DFT results

compound & space group & system & functional & remark & result & observed \\
\hline
SnMg$_3$O$_4$ & R$\bar{3}$m, No. 166 & - & GGA-PBEsol & - & formation energy -2.22 eV/atom & - \\
C$_9$H$_7$P$_3$ & P$\bar{1}$, No. 2 & - & DD-RSH-CAM & - & theoretical band gap 2.72 eV & - \\
Sc$_3$InO & Pm$\bar{3}$m, No. 221 & - & vdW-DF2 & - & volume 18.7 Å³/atom & - \\
C$_4$H$_{12}$Cl$_2$PtS$_2$ & P2$_1$/c, No. 14 & at 1 GPa & r2SCAN+D3(BJ) & - & volume 10.6 Å³/atom & - \\
WOI$_3$ & C2/m, No. 12 & - & MS-PBEl & - & density of states within about 0.2 eV of the Fermi level 0.772 states/eV per atom & - \\
Pb$_4$ZnSe$_5$ & R$\bar{3}$m, No. 166 & - & GGA-PBEsol & - & formation energy -0.48 eV/atom & - \\
carbon dioxide phase III & - & +2.25% biaxial strain in the (010) plane & HSE06+D3 & without LO-TO splitting & highest zone-center phonon frequency 2451 cm-1 & CO2 (alpha-CO2 (cubic), Pa-3): highest zone-centre phonon = 2344 cm⁻¹ (film, 65 K, infrared transmission spectroscopy) \\
Ti$_4$Cu$_3$ & I4/mmm, No. 139 & - & r²SCAN & - & density 6.189 g/cm³; mean distance to the nearest neighbour 2.621 Å; lattice constant a 3.032 Å; lattice constant c 22.30 Å; mean distance from the Cu site to its 12 nearest neighbours 2.735 Å & - \\
TiAu4 & I4/m & - & PET-OMAD-S (machine-learned potential) & - & volume 16.5 Å³/atom & - \\
Mo$_4$TaN$_4$ & I4/m, No. 87 & - & LDA & - & density of states within about 0.2 eV of the Fermi level 0.329 states/eV per atom & - \\
Mn$_2$HgS$_2$Te & I$\bar{4}$m2, No. 119 & - & GGA-PBEsol & not the ground state; doubtful & lattice constant c 17.76 Å & - \\
beta-moly disilicide & - & -1% uniaxial strain along [11-20] & HSE & - & lattice constant c 6.570 Å; density 6.437 g/cm³; mean distance to the nearest neighbour 2.546 Å; shortest distance from Si to its first shell of neighbours 2.540 Å; longest distance from Si to its first shell of neighbours 2.665 Å; mean transverse strain 0.188 % & unstrained MoSi2 (C40, hexagonal, P6222): density = 6.29 g/cm³ (X-ray); unstrained MoSi2 (hexagonal C40, P6222): a = 4.642, c = 6.529 Å (metastable phase) \\
FeSbO4 & I41md & +2.4% biaxial strain in the (001) plane & HSE03 & - & net magnetic moment 0.00 μB/atom & - \\
YSeCl & Pmmn, No. 59 & - & r2SCAN+D3(BJ) & - & median energy of the optical transitions 6.633 eV & - \\
CoIr$_3$ & Pm$\bar{3}$m, No. 221 & +2.4% biaxial strain in the (001) plane, other dimensions held & r²SCAN & - & density of states within about 0.2 eV of the Fermi level 1.500 states/eV per atom; mean Fermi velocity 3.830 10⁵ m/s; energy relative to the unstrained cell 35.73 meV/atom; mean in-plane stress, positive in tension 16.78 GPa & - \\
LuCu$_4$Al$_8$ & I4/mmm, No. 139 & - & PET-OMat-S (machine-learned potential) & - & volume 15.1 Å³/atom & - \\
RbGdSeS & P2/m, No. 10 & - & r²SCAN & - & net magnetic moment 1.75 μB/atom & - \\
Mg$_2$Si$_3$ & Pnnm, No. 58 & - & PET-OMAD-S (machine-learned potential) & - & volume 18.8 Å³/atom & - \\
AuNiS$_2$ & P2/c, No. 13 & - & HSE & - & density of states within about 0.2 eV of the Fermi level 0.501 states/eV per atom & - \\
Ru4CoAu4 & I4/mmm & -3.6% biaxial strain in the (100) plane & PET-OMat-S (machine-learned potential) & - & energy relative to the unstrained cell 29.30 meV/atom; mean in-plane stress, positive in tension -7.697 GPa & - \\
Fr$_4$K$_2$ICl$_5$ & P$\bar{3}$m1, No. 164 & at 4 GPa & r²SCAN & - & hole mass (harmonic mean over directions) 1.281 m_e & - \\
Ca$_4$ZnO$_5$ & I4, No. 79 & +1.5% biaxial strain in the (001) plane & GGA-PBEsol & - & volume 13.1 Å³/atom & - \\
Ti$_4$Ni & I4/m, No. 87 & - & EAM (force field) & - & shear modulus (Hill average) 33.66 GPa; Young's modulus (Hill average) 91.83 GPa; elastic constant C11 169.6 GPa; elastic constant C12 66.63 GPa; elastic constant C13 102.8 GPa; elastic constant C33 129.9 GPa & - \\
ScAgCd$_2$ & Fm$\bar{3}$m, No. 225 & - & r²SCAN & - & density of states within about 0.2 eV of the Fermi level 0.432 states/eV per atom; mean Fermi velocity 5.864 10⁵ m/s; shear modulus (Hill average) 26.31 GPa; Young's modulus (Hill average) 71.17 GPa; elastic constant C11 89.80 GPa; elastic constant C12 75.88 GPa & - \\